| formula | space group | system | theory | result | expt. |
|---|---|---|---|---|---|
| InGa5P3As3 | Pmm2 | - | r2SCAN | mean electron mass 0.08 m_e | - |
| palmierite-type Ba$_3$Nb$_2$O$_8$ | R$\bar{3}$m | +0.5% equibiaxial strain in (0001) | PET-OMat-S+D3(BJ) (machine-learned potential) | volume 18 Å³/atom | unstrained Ba3Nb2O8 (R-3m): volume = 17.29 Å³/atom (diffraction) |